Computed values

PET-OMAD-S (machine-learned potential) run on SiGe (space group Pmna) finished: volume per atom = 21 A^3/atom
DFT-PBE run on AgCuIn₆ (space group C2/m) finished: volume per atom = 25 A^3/atom
DFT-PBEsol run on W finished: volume per atom = 16 A^3/atom; vs measured: volume = 15.85 Å³/atom (298 K, diffraction)
PET-MAD-S 1.6 (machine-learned potential) run on YGa₃ (space group P6₃/mmc) finished: volume per atom = 19 A^3/atom
PET-MAD-S 1.6 (machine-learned potential) run on NaAuF4 (space group I4/mcm) finished: volume per atom = 14 A^3/atom; vs measured: volume = 13.90 Å³/atom (diffraction)
DFT-PBEsol run on Bi₄O₄TeSe (space group Cmmm) finished: volume per atom = 19 A^3/atom
PET-OMat-S (machine-learned potential) run on LiCo₃Fe₃Si₄ (space group R3m) finished: volume per atom = 12 A^3/atom
PET-MAD-S 1.6 (machine-learned potential) run on In₃GaN₄ (space group Pm) finished: volume per atom = 14 A^3/atom
DFT-PBEsol run on PTaO2Se2 (space group Pm) finished: volume per atom = 19 A^3/atom
PET-MAD-S 1.6 (machine-learned potential) run on CuAu-ordered InGaSb₂ finished: volume per atom = 32 A^3/atom
PET-OMAD-S (machine-learned potential) run on Mg₂Zn₃CdSSe₅ (space group P3m1) finished: volume per atom = 24 A^3/atom
DFT-r2SCAN run on Cd₂Hg₂SeTe₃ (space group Cm) finished: volume per atom = 34 A^3/atom
DFT-PBEsol run on IrCoNiSi₆ (space group P3m1) finished: volume per atom = 14 A^3/atom
PET-OMat-S (machine-learned potential) run on TaN (space group P6₃/mmc) finished: volume per atom = 11 A^3/atom; vs measured: volume = 9.89 Å³/atom (diffraction)
PET-OMat-S+D3(BJ) (machine-learned potential) run on H2P2ZrO6 (space group P-3m1) finished: volume per atom = 13 A^3/atom; vs measured: volume = 12.89 Å³/atom (diffraction)
DFT-r2SCAN run on Mo₄CoPtNi₂ (space group P4/mmm) (remark: doubtful) finished: volume per atom = 14 A^3/atom
MACE-MPA-0 (machine-learned potential) run on cubic perovskite BaZrO₃ finished: volume per atom = 15 A^3/atom; vs measured: volume = 14.73 Å³/atom (diffraction)
DFT-PBE run on Hf2Ga (space group I4/mcm) finished: volume per atom = 20 A^3/atom; vs measured: volume = 19.74 Å³/atom (diffraction)
DFT-PBE run on TaNbC₂ (space group R3̄m) finished: volume per atom = 11 A^3/atom
MACE-MPA-0 (machine-learned potential) run on La2AgCuSi2 (space group P-6m2) finished: volume per atom = 23 A^3/atom
MACE-MPA-0 (machine-learned potential) run on KAlGeO₄ (space group P6₃) finished: volume per atom = 16 A^3/atom
PET-OMat-S (machine-learned potential) run on Zn₂CdHg₃S₃Te₃ (space group Cm) finished: volume per atom = 29 A^3/atom
DFT-r2SCAN run on wurtzite MgTe (space group P6₃mc) finished: volume per atom = 34 A^3/atom; vs measured: volume = 32.42 Å³/atom (diffraction)
DFT-PBE run on MoP (space group P6̄m2) finished: volume per atom = 15 A^3/atom; vs measured: volume = 14.35 Å³/atom (diffraction)
Stillinger-Weber (force field) run on Zn4S2SeTe (space group Cm) finished: volume per atom = 23 A^3/atom
DFT-PBEsol run on PtNiGe₂ (space group Pmc2₁) finished: volume per atom = 15 A^3/atom
DFT-r2SCAN run on CaPbMg₄S₆O₂₄ (space group P3̄) finished: volume per atom = 13 A^3/atom
DFT (LDA) run on CsHgSbS₃ (space group Cmc2₁) finished: volume per atom = 27 A^3/atom
EAM (force field) run on Co₄Al₃Fe (space group Im3̄m) finished: volume per atom = 13 A^3/atom
DFT-PBE run on ZnSnO₃ (space group C2/m) finished: volume per atom = 13 A^3/atom
PET-OMAD-S (machine-learned potential) run on Cd₄HgS₅ (space group I4̄m2) finished: volume per atom = 25 A^3/atom
PET-OMAD-S (machine-learned potential) run on Ga2AlSb3 (space group Cm) finished: volume per atom = 29 A^3/atom